According to BEEF-vdW, La5O12Ta2 (C2/m) has an average DOS within approximately ±0.4 eV of the Fermi level of 0.100 states/eV per atom. According to r2SCAN, a neutral Al-on-Mg antisite (next to 1 Al, 1 Cu and 10 Mg) in Mg14CuAl (P-6m2) (48-atom cell) has an average DOS within approximately ±0.4 eV of the Fermi level of 0.334 states/eV per atom. According to r2SCAN, Ba2SrCa (P4/mmm) has an average DOS within approximately ±0.4 eV of the Fermi level of 1.508 states/eV per atom. At the HSE06 level, Ga4Ir3Pt(110) surface (P4/mmm) (t_film = 10.3 Å) shows an average DOS within approximately ±0.2 eV of the Fermi level of 0.241 states/eV per atom. According to SevenNet-l3i5 (machine-learned potential), MnPt2Sc (I4/mmm) has an E_f of -0.87 eV atom⁻¹. According to HSE06, the (010) surface of BeZn3SeTe3 (Cm) (10.3 Å film) has an average nearest-neighbor distance ⟨d_NN⟩ of 2.442 Å, an extent of the slab's atomic coordinates along the surface normal of 9.026 Å and a shortest interatomic distance of 2.151 Å. At the HSE06 level, AlGaNP (P-4m2) (remark: doubtful: the average over energy may be far from the value at the Fermi level itself, and can even change the other way) shows an average DOS within approximately ±0.4 eV of the Fermi level of 0.043 states/eV per atom. According to SevenNet-0 (machine-learned potential), ZrAgAl (P-6m2) (remark: doubtful: it relaxed to a cell whose proportions differ from the given one's by over 8%) has a compression modulus of 101 GPa. At the rVV10 level, the point defect O_S (site 1 of 4) in Hf4S4Se3Te (P3m1) (1 in every 12 substituted) shows an average DOS within approximately ±0.4 eV of the Fermi level of 0.189 states/eV per atom. According to TM, the point defect Bi_Ta (next to 4 Ta and 12 V) in HfTa3V8 (P3m1) (11.1% Bi doping) has an average DOS within approximately ±0.4 eV of the Fermi level of 1.193 states/eV per atom. According to r2SCAN, Hf2N5TiZr2 (I4mm) has an a of 3.184 Å and a lattice parameter c of 22.57 Å. Experimentally, CdTe (F-43m) has a band gap of 1.44 eV. According to HSEsol+SOC, CdTe (cadmium telluride) (Pmmn) has a theoretical direct gap E_g,dir of 1.233 eV.